Formula & Symmetry & System & Functional & Remark & Theoretical energy gap [eV] & experimental value \\
\hline
indium aluminum oxide (InAlO3) & Pm-3m & - & revPBE & - & 0.00 & - \\
Ge3Sn3N8 & C2 & - & HSE06@PBE & - & 1.82 & - \\
titanium hafnium oxide (TiHfO4) & Cmmm & - & WC & - & 2.07 & TiHfO4 (orthorhombic, Pbcn): optical gap 3.42 eV (film, annealed, indirect allowed transition, XPS Hf:Ti 0.38:0.62, optical absorption) \\
Hf1 O4 Si1 & Cmmm & - & HSE06@PBE & - & 3.74 & Hf1 O4 Si1 (amorphous): band gap 6.0 eV \\
intermetallic TiCo6Al6 & P6/mmm & - & PBEsol & - & 0.00 & - \\
niobium tungsten selenide (NbWSe4) & P-6m2 & +1.2% equibiaxial strain in (0001) & r2SCAN & - & 0.00 & - \\
tin silicide (SnSi2) & I-4m2 & -2.25% equibiaxial strain in (001) & HSE06@PBE & doubtful: the step to a band edge, which was taken from another method's bands, may not hold here & 0.69 & - \\
rocksalt RbH & - & - & PBE & - & 2.90 & optical gap 4.91 eV (at an unstated temperature, by optical transmission) \\
antiperovskite Y3InC & - & +2.4% equibiaxial strain in (110) & PBEsol & - & 0.00 & - \\
cubic KNbO3 & - & shear strain of +2.25% between the [001] and [110] directions & HSE03 & - & 2.47 & - \\
Al3GaO6 & R3 & - & HSE06@PBE & - & 6.67 & Al3GaO6 (alloy, R-3c): band gap 7.88 eV (film, XPS energy-loss onset) \\
O6 Si2 Ti1 & C222 & ordering with C222 symmetry, 67% of pairs unlike & PBE0 & - & 6.98 & - \\